DFT results

With vdW-DF3-opt2, we obtain for Nb2SiS4F3 (Cm, monoclinic) a formation energy of -1.87 eV per atom.

With DFT-r2SCAN, we obtain for La2HfRuO6 (P21/c, monoclinic) a calculated least direct gap of 1.89 eV.

Calculations on Rh2TiIn (C2/m, monoclinic) with DFT-PBEsol yield a formation energy of -0.65 eV per atom.

With DFT-r2SCAN, we obtain for Zr36In18N19 (P3m1) a net magnetic moment of 0.00 μB per atom.

Calculations on NaCo8Al6Bi2 (P4/mmm) with DFT-r2SCAN yield a volume of 14.6 Å³ per atom.

With DFT-r2SCAN, we obtain for a (211)-oriented surface of CsGa(NH2)F3 (P212121, orthorhombic) a surface energy of 0.16 J/m².

Calculations on BeSiAs2 (P21, monoclinic) with DFT-HSE06 yield a calculated least direct gap of 1.39 eV, a calculated band gap with spin-orbit coupling of 1.29 eV, a density of 4.12 g/cm³ and an energy above competing phases of 13 meV/atom.

With DFT-r2SCAN, we obtain for Pb2Zr9N8 (P-3m1, trigonal) a net magnetic moment of 0.00 μB per atom.

With DFT-r2SCAN, we obtain for TaGa3 (I4/mmm, tetragonal) a density of 10.41 g/cm³, an energy above competing phases of 5 meV/atom, a cohesive energy of 4.32 eV/atom and a states at Fermi level of 0.16 per eV per atom.

With r²SCAN+rVV10, we obtain for the (021) surface of Ba4P2S (Cc) a surface energy of 0.69 J/m².

With DFT-r2SCAN, we obtain for HgZn2BeTe4 (I-42m, tetragonal) a formation energy of -0.44 eV per atom.

With DFT-HSE06, we obtain for CsRbSmYS4 (Pmma, orthorhombic) (remark: 4f levels left out) a calculated band gap of 3.17 eV.

Calculations on PtSi2 (P21/c, monoclinic) with DFT-r2SCAN yield a formation energy of -0.42 eV per atom.

Calculations on Os2Ir5Al8 (Cmmm, orthorhombic) with DFT-r2SCAN yield a formation energy of -0.90 eV per atom.

Calculations on Ca2Tl3InN (R3m, rhombohedral) with DFT-r2SCAN yield a net magnetic moment of 0.00 μB per atom.

Calculations on alpha-SnS with DFT-HSE06 yield a calculated band gap of 1.14 eV. When it is measured, the band gap is 1.15 eV (orthorhombic layered, 80 K, optical absorption).

With DFT-r2SCAN, we obtain for a (10-12)-oriented surface of Cr2(TeO3)3 (P63/m, hexagonal) a surface energy of 0.66 J/m².

Calculations on RuIr2 (P63/mmc) with DFT-r2SCAN yield a volume of 14.0 Å³ per atom.

Calculations on TlRe2O8 (P-1, triclinic) with r²SCAN+rVV10 yield a density of 6.39 g/cm³, an energy above competing phases of 28 meV/atom and a cohesive energy of 5.29 eV/atom.

With r²SCAN+rVV10, we obtain for corundum-type Mg4Ta2O9 a net magnetic moment of 0.00 μB per atom.

Calculations on Ba2IrO4 (I4/mmm, tetragonal) with DFT-r2SCAN yield a bulk modulus of 125 GPa.

With r²SCAN+rVV10, we obtain for Li2Ca2SiTe (Pmc21, orthorhombic) a volume of 22.9 Å³ per atom.

With DFT-HSE06, we obtain for LaOSe (P21/c, monoclinic) a calculated least direct gap of 2.14 eV, a calculated band gap with spin-orbit coupling of 1.55 eV, a density of 5.93 g/cm³ and an energy above competing phases of 85 meV/atom.

Calculations on a (210)-oriented surface of Na (P42/mnm, tetragonal) with DFT-r2SCAN yield a surface energy of 0.25 J/m². As measured, Na (Im-3m) has a mean surface energy of 0.28 J/m².